DFT results

Crystal & Space group & Case & observed & Theory & Remark & Result \\
\hline
CuAl6 & C2/m & - & - & r2SCAN+SOC & - & density of states within about 0.2 eV of the Fermi energy 0.353 states/eV per atom \\
Ba$_{2}$CdIn & Fm-3m & on the lattice of Ba2ZnIn & - & HSE06 & - & density of states within about 0.2 eV of the Fermi energy 0.729 states/eV per atom; average band velocity magnitude at E$_{F}$ 4.993 10⁵ m/s \\
VCr$_{3}$B$_{2}$ & Fmm2 & - & - & PBEsol & - & lowest optical phonon frequency at Γ (imaginary shown as negative) -138.6 cm⁻¹ \\
Li$_{2}$PbCl$_{4}$ & C2/m & - & - & rev-vdW-DF2 & - & calculated lowest direct bandgap 3.810 eV \\
Cu3AgBr4 & P-43m & - & - & PBEsol & - & V/N 23.4 Å^3/atom \\
PdSnF$_{6}$ & R-3 & - & c = 14.64 Å (LiSbF6 type) & r²SCAN & - & unit-cell parameter c 14.58 angstrom; theoretical density 4.812 g/cm³; mean nearest-neighbor separation 2.003 angstrom; shortest center-to-vertex distance in the Pd coordination polyhedron 2.148 angstrom; longest Pd–neighbour distance in the first coordination sphere 2.148 angstrom \\
In$_{4}$P$_{2}$AsSb & P3m1 & - & - & PET-OMat-S (machine-learned potential) & without LO-TO splitting & maximum zone-center phonon frequency (no LO-TO splitting) 294 cm⁻¹ \\
ordered Ga$_{0.25}$Al$_{0.75}$As & P-43m & - & Ga0.25Al0.75As (alloy, F-43m): band gap = 2.0 eV (300 K, indirect, Schottky barrier photoresponse) & WC & - & calculated E$_{gap}$ 1.08 eV \\
CdZrIrNi & F-43m & - & - & LDA & - & V/N 15.6 Å^3/atom \\
CsRb$_{3}$AuBr$_{3}$ & Amm2 & - & - & r2SCAN+D4 & - & static dielectric constant κ 5.1 \\
ordered Mg$_{0.5}$Zn$_{0.5}$Se & P3m1 & - & - & WC & without LO-TO splitting & maximum zone-center phonon frequency (no LO-TO splitting) 297 cm⁻¹ \\
Hf$_{2}$ZrTaSi$_{2}$ & Fmm2 & - & - & PET-OMAD-S (machine-learned potential) & - & E$_{form}$ -0.76 eV/atom \\
MoMn$_{2}$Al & Fm-3m & -4.5% biaxial strain in the (001) plane & - & PBEsol+SOC & doubtful & magnetic moment 0.53 μB/atom \\
Cu$_{3}$In$_{3}$SiSe$_{8}$ & P-4 & - & - & r²SCAN & - & calculated lowest direct bandgap 0.677 eV \\
gamma-TaNO & - & -4.5% uniaxial strain along [001] & unstrained TaNO (C2/m): optical gap = 2.15 eV (roughly, at an unstated temperature) & HISS+SOC & - & calculated E$_{gap}$ 4.06 eV \\
Tl$_{2}$HSBr & P2$_{1}$/m & -2% uniaxial strain along [100] & - & r²SCAN & - & V/N 26.9 Å^3/atom \\